GGA-PBEsol predicts that HZnOF (space group Pnma) has an average volume per atom of 9.4 Å3/atom. When it is measured, the volume is 9.38 Å³/atom (diffraction).